According to GGA-PBE, MgCdS2 (R-3m) (uniaxial [11-20] strain of -0.8%) (remark: doubtful) has an electron effective mass of 0.29 m0.
According to WC, 2H-SiC (P63mc) (remark: without LO-TO splitting) has an ω_max(Γ) of 824 cm-1. Experiment gives SiC (3-layer polytype, F-43m) a highest zone-centre phonon of 795 cm⁻¹ (Raman).